Simulation summary

[HSE12s] Sr₂Cu₂In (Immm): volume = 26.6 Å3/atom
[PET-OMat-S (machine-learned potential)] HfMnPtRh (F4̄3m): volume = 16.3 Å3/atom
[BEEF-vdW] KYIn2I2Cl4 (P1): volume = 39.7 Å3/atom
[SOGGA] ZrAgGa₂ (P4/mmm): volume = 16.9 Å3/atom
[GGA-PBEsol] LiBeP (P4/nmm): volume = 12.7 Å3/atom; vs lab value: volume 13.15 Å³/atom (diffraction)
[vdW-DF2] tin diselenide (I4̄2d), -3% uniaxial deformation along [110] (remark: doubtful: it relaxed to a cell whose proportions differ from the given one's by over 8%): volume = 34.7 Å3/atom; vs lab value: unstrained SnSe2 (P-3m1): volume 25.74 Å³/atom (diffraction)
[r2SCAN+SOC] Hf3AuCu2 (P4/mmm): volume = 17.5 Å3/atom
[GGA-PBEsol] Be₂ZnCdTe₄ (Pc): volume = 26.0 Å3/atom
[HSE06] MoWS₆ (C2/m): volume = 19.0 Å3/atom
[vdW-DF3-opt2] Ta₂CSe₂ (R3̄m): volume = 17.3 Å3/atom
[r²SCAN] LaCeIr₂Ga₆ (Amm2), (001) plane strained biaxially by +1%: volume = 19.6 Å3/atom
[TPSS] TaTi₂Mo₃ (P4/mmm): volume = 16.0 Å3/atom
[LDA] RbCd₄P₂As (R3̄m), (0001) plane strained biaxially by +0.5%: volume = 24.4 Å3/atom
[r²SCAN] In₅PAs₄ (I4̄m2): volume = 27.9 Å3/atom
[LDA] Ba₃MgTe₄ (Pm3̄m): volume = 37.6 Å3/atom
[GGA-PBEsol] chalcopyrite silver aluminium selenide (I4̄2d), at 2 gigapascals: volume = 23.3 Å3/atom; vs lab value: AgAlSe2 (I-42d) at ambient pressure: volume 23.83 Å³/atom (diffraction)
[GGA-PBEsol] SiGe (Cm): volume = 21.3 Å3/atom
[LDA] Cs₂AuCl (Cmcm): volume = 36.6 Å3/atom
[r²SCAN] half-Heusler ZrCoBi, +2% uniaxial deformation along [110]: volume = 19.9 Å3/atom
[r²SCAN] KLaZr₂O₆ (P4/mmm): volume = 14.1 Å3/atom
[HSE06+D3] TeAsCl (P6₃mc), -1.2% uniaxial deformation along [11̄00]: volume = 26.6 Å3/atom
[PET-MAD-S 1.6 (machine-learned potential)] NbTa₂MoB₄ (Amm2): volume = 11.0 Å3/atom
[r²SCAN] Zr3FeRh2 (P4/mmm): volume = 17.3 Å3/atom
[HSE06] FrRb₃Te₂ (P4̄m2): volume = 55.1 Å3/atom